Calculated properties

## CsNa2TaSe3O (space group Cm)
SevenNet-0+D3(BJ) (machine-learned potential) results
bulk modulus K: 17 GPa

## Na3ClBr2 (space group P-3m1)
LDA results
mean atomic volume: 23.1 Å³ per atom

## Hf2B3 (space group Cmcm)
PET-OMat-S (machine-learned potential) results
bulk modulus K: 217 GPa

## RbBaHgBi (space group F-43m)
PET-MAD-S 1.6 (machine-learned potential) results
polycrystalline longitudinal sound velocity: 2.437 km/s
polycrystalline transverse sound velocity: 1.408 km/s
ΘD (elastic): 136.6 K

## ZrHfGaC (space group P3m1)
r²SCAN results
E_form: -0.87 eV atom⁻¹

## Zn4MnSe4Te (space group I-4)
PET-OMat-S (machine-learned potential) results
mean atomic volume: 25.1 Å³ per atom

## Zr4Pt7Ge6 (space group Im-3m)
PBEsol results
mean atomic volume: 16.6 Å³ per atom

## MnCrP2 (space group P63/mmc)
AM05 results
mean atomic volume: 11.8 Å³ per atom

## Hg4CdSe2Te3 (space group R3m)
Stillinger-Weber (force field) results
mean atomic volume: 31.3 Å³ per atom

## NiPd2Fe (space group P4/mmm), -1% biaxial strain in the (001) plane
PBEsol+DMFT results
calculated band gap: 0.00 eV

## TbFe4Au (space group F-43m)
PBEsol+SOC results
D(E) averaged from about 0.2 eV below to about 0.2 eV above EF: 1.869 states/eV per atom
highest spin magnetic moment among all atomic sites: 5.736 μ_B
largest single-atom μ_orb (magnitude): 1.367 μ_B

## D03 Fe3Ge
SCAN+rVV10 results
magnetic moment: 1.71 μB/atom
expt.: saturation moment per atom = 1.323 μB (saturation magnetisation)